DFT results

| formula | space group | case | functional | volume per atom [Å³ per atom] | experiment |
|---|---|---|---|---|---|
| DyCuP₂ | #119 | - | DFT (PBEsol) | 17 | - |
| 3R-tungsten disulfide | - | - | DFT (LDA) | 17 | volume = 17.74 Å³/atom (diffraction) |
| HfTi₃P₂ | #107 | - | hybrid DFT (HSE06) | 15 | - |
| Ti2TaAl3 | P2/m | - | DFT (PBEsol) | 16 | - |
| barium disilicide | #191 | under uniaxial strain of +1% in the [11-20] direction | hybrid DFT (HSE06) | 25 | unstrained BaSi2 (P6/mmm): volume = 26.87 Å³/atom (diffraction) |
| Zr₄N₂SbS | #187 | - | hybrid DFT (HSE06) | 16 | - |
| RhNiP | #216 | - | DFT (PBEsol) | 13 | - |
| Ir₅Pt₃ | #123 | P = 7.5 GPa | DFT (LDA) | 14 | - |
| ScIn₂Al | #119 | - | DFT (LDA) | 20 | - |
| WRuNi₂ | #123 | - | DFT (PBEsol) | 12 | - |
| GaAl2N2P | Cm | +2.4% biaxial strain in the (100) plane | PET-OMat-S (machine-learned potential) | 14 | - |
| In₄GaP₄Sb | #44 | P = 4.5 GPa | DFT (r2SCAN) | 25 | - |
| WSi5C6 | P3m1 | - | MS-PBEl | 11 | - |
| Rb3AlGa2O6 | C2/m | - | CAM-B3LYP | 13 | - |
| PbCl4 | I-42m | - | HSE06+D3 | 35 | PbCl4 (C2/c): volume = 30.40 Å³/atom (150 K, diffraction) |
| Sn₂HfSiO₆ | #146 | -2% (0001) biaxial strain | rVV10 | 15 | - |
| CuInSSe | #24 | - | r2SCAN+D4 | 23 | - |
| InGa2AlO6 | R-3 | at 10 GPa | MS-B86bl | 10 | - |
| Ta₄Rh₄Ga₂BiSb | #82 | - | PET-MAD-S 1.6 (machine-learned potential) | 19 | - |
| In₃AsS₂Se₄ | #8 | - | BEEF-vdW | 27 | - |
| Ru₂CuNi | #99 | - | DFT (r2SCAN) | 12 | - |
| Mg₂ZrPt₃ | #123 | - | DFT (r2SCAN) | 16 | - |
| Sc₆Al₂CO | #225 | - | HSEsol | 17 | - |
| KGaTe₂ | #122 | - | r2SCAN+D3(BJ) | 35 | - |